Computed values

PBE gives aluminum zirconium carbide (Al4ZrC4) [#164] (uniaxial strain ε = -2% along [1-100]) a theoretical band gap of 0.0 eV.
PBE0 predicts that CdHgSSe [#156] ((0001) biaxial strain, ε∥ = +2%, ε⊥ = 0) has a theoretical band gap of 1.2 eV.
PBEsol predicts that Cd2SeTe [#156] ((0001) plane strained biaxially by -1.5%) (remark: doubtful: the gap is so narrow that the bands may be crossed or inverted) has a theoretical band gap of 0.1 eV.
PBE gives B3 ZnO a theoretical band gap of 0.7 eV. When ZnO (F-43m) is measured, the band gap is 3.27 eV (zinc blende).
optB88-vdW predicts that Sn4S2SeTe [#12] has a theoretical band gap of 0.0 eV.
HSE03 gives gallium indium nitride (GaInN2) [#156] a theoretical band gap of 1.2 eV. Experiment gives In0.5Ga0.5N (alloy, wurtzite, P63mc) a band gap of 1.75 eV (film, 295 K, optical absorption).
rVV10 gives lead tin oxide (PbSnO2) [#36] a theoretical band gap of 1.4 eV.
RPBE predicts that the Y-Co compound YCo5 [#191] ((0001) plane strained biaxially by -1.5%) has a theoretical band gap of 0.0 eV.